Computed values

Pd2SrAs2 [P4/nmm, No. 129] by PET-OMat-S (machine-learned potential) → volume 20.5 Å³ per atom
Al2In4P5As [Pmm2, No. 25] by PET-MAD-S 1.6 (machine-learned potential) → volume 24.3 Å³ per atom
MgZnO2 [R3m], +0.8% biaxial strain in the (0001) plane by PBE+D3 → volume 12.4 Å³ per atom
MgCu2O3 [Imm2] by SevenNet-0 (machine-learned potential) → volume 11.8 Å³ per atom; vs experimental value: MgCu2O3 (Pmmn): volume = 9.94 Å³/atom (diffraction)
ordered Zr0.4Ti0.6N [R-3m, No. 166], at 3 GPa by PET-OMat-S (machine-learned potential) → volume 10.5 Å³ per atom
ordered CdS0.75Se0.25 [P3m1, No. 156] by MACE-MPA-0 (machine-learned potential) → volume 27.2 Å³ per atom
alpha-GeS by rVV10 → volume 22.1 Å³ per atom; vs experimental value: volume = 20.54 Å³/atom (diffraction)
Ga4C [P-43m, No. 215] by DFT-LDA → volume 15.3 Å³ per atom
β-FeB [Pnma, No. 62], -2.25% biaxial strain in the (001) plane by DFT (PBE) → volume 7.8 Å³ per atom; vs experimental value: unstrained FeB (Pnma): volume = 8.23 Å³/atom (300 K, diffraction)
ordered Ba0.5Sr0.5RuO3 [P4/mmm, No. 123], +1% uniaxial strain along [110] by SevenNet-0 (machine-learned potential) → volume 13.1 Å³ per atom
GeSb2S2Te2 [Cm, No. 8] by MACE-MPA-0 (machine-learned potential) → volume 31.1 Å³ per atom
Ni2ScIn [Fm-3m] by PET-OMat-S (machine-learned potential) → volume 15.4 Å³ per atom
Al2InBN4 [P3m1, No. 156] by PET-OMat-S (machine-learned potential) → volume 10.7 Å³ per atom
SnTaPb2O6 [P4/mmm, No. 123] by PET-OMAD-S (machine-learned potential) → volume 13.6 Å³ per atom
InLi [Pm-3m, No. 221] by DFT (r2SCAN) → volume 19.0 Å³ per atom; vs experimental value: InLi (Fd-3m): volume = 19.53 Å³/atom (diffraction)
MgAl2HfO6 [P-3m1] by MACE-MPA-0 (machine-learned potential) → volume 10.7 Å³ per atom